First-principles data

YTi2Co2 (space group I4/mmm), (100) facet, 12.3 Å thin film / r²SCAN / density of states within about 0.2 eV of the Fermi level: 0.946 states/eV per atom
SnSeTe (space group C2) / HSEsol / median energy of the optical transitions: 2.240 eV
CaV2O5 (space group Cmcm) / r²SCAN / energy of formation: -2.85 eV/atom
Mn3Co (space group I4/mmm), (100) facet, 6.9 Å thin film / MACE-MPA-0 (machine-learned potential) / surface energy: 2.50 J/m2
Sr2MgZnBi4 (space group I-4m2) / SevenNet-0 (machine-learned potential) / shear modulus (Hill average): 9.89 GPa / Young's modulus (Hill average): 26.28 GPa / elastic constant C11: 50.74 GPa / elastic constant C12: 30.71 GPa / elastic constant C13: 18.29 GPa / elastic constant C33: 22.96 GPa
Co4Pt3Ni (space group Immm) / EAM (force field) / bulk modulus: 209 GPa
W9TlSi17 (space group C2) / r²SCAN / lattice constant a: 13.96 Å / lattice constant b: 8.042 Å / lattice constant c: 8.134 Å
HgZn6Te7 (space group P1), Te-site I (site 1 of 7), 1 in every 14 substituted / r2SCAN+SOC (remark: doubtful: it includes the strain energy of another functional's geometry) / substitution energy: 0.96 eV
CsCl-type ThSb, (110) facet, 13.5 Å thin film / HSE06 (remark: doubtful: it includes the strain energy of another functional's geometry) / surface energy: 0.79 J/m2
Hf2Cr3Al (space group R-3m), Al-site Zn, 1 in every 4 substituted / r²SCAN / lattice constant a: 4.913 Å / lattice constant c: 12.99 Å / mean distance from the doped site to its 12 nearest neighbours: 2.740 Å / change in volume per atom: -0.459 %
FeGa5 (space group I4/mcm), Pt substituting for Fe, 1 in 8 / r²SCAN / density of states within about 0.4 eV of the Fermi level: 0.400 states/eV per atom / spin polarisation near the Fermi level: -38.45 % / net spin moment of the cell: 10.47 μB / largest spin moment on one atom: 1.874 μB
Ge3Si5C6 (space group P1), C-site N (site 6 of 6), 1 in every 12 substituted / mBEEF / density of states within about 0.4 eV of the Fermi level: 0.087 states/eV per atom
Sc3Si5 (space group P-62m) / PBEsol / volume: 16.3 Å³/atom
BaCaZn (space group P4/nmm), (110) facet, 10.9 Å thin film / r2SCAN+SOC (remark: doubtful: it includes the strain energy of another functional's geometry) / surface energy: 0.46 J/m2
HfNb2MoC4 (space group C2/m) / HSE06 (remark: doubtful: it includes the strain energy of another functional's geometry) / energy of formation: -0.57 eV/atom
SrTaIr2Al (space group I-4m2) / PET-OMat-S (machine-learned potential) / volume: 20.3 Å³/atom
CaSc4Pd5 (space group P4/mmm), (110) facet, 9.4 Å thin film / r2SCAN+D3(BJ)-ATM / work function: 3.41 eV
PdCuGaO4 (space group Imma), neutral Ga monovacancy, pure-element reservoirs, 28-atom supercell / vdW-DF (remark: doubtful: it includes the strain energy of another functional's geometry) / defect formation energy: 5.52 eV
Ba2TbNbO6 (space group I4/m), (100) facet, 11.9 Å thin film / PBEsol / ionization energy: 3.05 eV
IrCuAl2 (space group Cmme) / r²SCAN / lattice constant a: 5.070 Å / lattice constant b: 8.055 Å / lattice constant c: 5.206 Å; vs experiment: a = 5.065 Å (X-ray powder diffraction, on the paper's own axes)
Fe4PdNi5 (space group Pmmm), neutral Ni monovacancy (site 2 of 3), pure-element reservoirs, 40-atom supercell / r2SCAN+rVV10 (remark: doubtful: it includes the strain energy of another functional's geometry) / defect formation energy: 2.14 eV
Ti2FePtSb2 (space group I-42d) / HSE06 / volume: 17.9 Å³/atom
ThN, thin (001)-oriented layer, ~13 Å thick / r²SCAN / density of states within about 0.2 eV of the Fermi level: 0.433 states/eV per atom
Ti2NbAl3 (space group Cmmm), neutral Ti-on-Nb antisite, 36-atom cell, from the pure elements / PBEsol / defect formation energy: -0.15 eV